How well do first-principles methods describe LaCuNb2O7Cl (P4/mmm)?

### Lattice constant c
| source | value | notes |
|---|---|---|
| r2SCAN meta-GGA | 11.77 Å | calculated |
| experiment | 11.736 Å | powder, neutron diffraction |
| experiment | 11.728 Å | tetragonal layered perovskite, powder |
| experiment | 11.73 Å | tetragonal, neutron powder diffraction |

### Lattice constant a
| source | value | notes |
|---|---|---|
| r2SCAN meta-GGA | 3.863 Å | calculated |
| experiment | 3.884 Å | powder, neutron diffraction |
| experiment | 3.88 Å | tetragonal, neutron powder diffraction |